First-principles data

Within LDA, In4BN2Sb3 [R3m, rhombohedral] is found to have a volume of 21.5 Å³/atom.
Within SevenNet-0 (machine-learned potential), TaVNi6 [Cmmm] is found to have a volume of 11.8 Å³/atom.
Rb2Ca2AsSb [P4mm, tetragonal] was studied in LDA, where its volume equals 35.4 Å³/atom.
ScInGa2N4 [P2/m, monoclinic] ([001] axis strained uniaxially by +2%) was studied in PBEsol, where its volume equals 10.7 Å³/atom.
Within PET-OMat-S (machine-learned potential), CaIrSn3 [I4mm, tetragonal] is found to have a volume of 25.9 Å³/atom.
Nb4MoWC2N4 [Cm, monoclinic] was studied in r²SCAN, where its volume equals 10.8 Å³/atom.
Mg2Zn2S3Se [Cmm2] was studied in HSE06, where its volume equals 22.1 Å³/atom.
Ag3Au3O4 [R-3m, rhombohedral] was studied in SevenNet-l3i5 (machine-learned potential), where its volume equals 17.8 Å³/atom.
Within rSCAN, SrPt4In [F-43m] is found to have a volume of 19.0 Å³/atom.
In experiments on YN (Fm-3m), the volume is 14.65 Å³/atom (diffraction). Within AM05, YN [P63/mmc, hexagonal] is found to have a volume of 16.8 Å³/atom.
Ti2PtS2Se4 [P3m1, trigonal] was studied in r²SCAN+rVV10, where its volume equals 21.2 Å³/atom.
Within HSE06, Ca3MgN [Pm-3m, cubic] is found to have a volume of 25.1 Å³/atom.
Within PBEsol, Cd4SSeTe2 [R3m, rhombohedral] ((0001) plane strained biaxially by +0.5%) is found to have a volume of 30.3 Å³/atom.
BaRhAg2 [R-3m] was studied in HSE06, where its volume equals 25.6 Å³/atom.
TbAgTe2 [P-421m, tetragonal] (under 1 GPa) was studied in PBEsol, where its volume equals 27.9 Å³/atom.
In the lab, unstrained HfO2 (P21/c) shows a volume of 11.53 Å³/atom (diffraction). Within revTPSS, HfO2 [P42/nmc] (-1.2% biaxial strain in the (100) plane) is found to have a volume of 10.8 Å³/atom.
GeN [Pnnm, orthorhombic] was studied in r²SCAN+D3(BJ), where its volume equals 14.5 Å³/atom.
L12 PtPd3 ((001) plane strained biaxially by -3%) was studied in PBEsol, where its volume equals 14.4 Å³/atom.
Within PBEsol0, NaCuHgGeSSe3 [P1, triclinic] is found to have a volume of 24.1 Å³/atom.
CoAuIn3 [P3m1, trigonal] (under 3 GPa) was studied in r²SCAN, where its volume equals 19.0 Å³/atom.
Ca2SeH2 [P-3m1, trigonal] was studied in PBE0-1/3, where its volume equals 18.7 Å³/atom.
In the lab, ZnCu (Pm-3m) shows a volume of 12.77 Å³/atom (diffraction). Within SOGGA, beta′-ZnCu is found to have a volume of 12.2 Å³/atom.
Measurements on unstrained MgO (Fm-3m) find a volume of 9.34 Å³/atom (300 K, diffraction). B1 MgO ([001] axis strained uniaxially by +1%) was studied in r²SCAN, where its volume equals 9.3 Å³/atom.
Within optB88-vdW, PNO2F6 [C2/m, monoclinic] is found to have a volume of 10.7 Å³/atom.
Ta2Ti2CN3 [Pm, monoclinic] was studied in r²SCAN, where its volume equals 10.5 Å³/atom.
ZrTi3Te8 [R-3m, rhombohedral] was studied in rVV10, where its volume equals 29.7 Å³/atom.
Within r²SCAN, Zn3HgSSe2Te [Pmm2] is found to have a volume of 24.9 Å³/atom.
Mg2ZrRh4Ge [P4/mmm, tetragonal] was studied in LDA, where its volume equals 14.5 Å³/atom.
LaYCo [Immm, orthorhombic] was studied in HSE06, where its volume equals 26.2 Å³/atom.
CuGePAs [R3m] was studied in PBEsol, where its volume equals 19.6 Å³/atom.
Within vdW-DF-C09, Ti2Pt2SiGe [P-4m2, tetragonal] is found to have a volume of 17.1 Å³/atom.
Sc3AlN4 [I4/mmm, tetragonal] was studied in PET-OMat-S (machine-learned potential), where its volume equals 10.9 Å³/atom.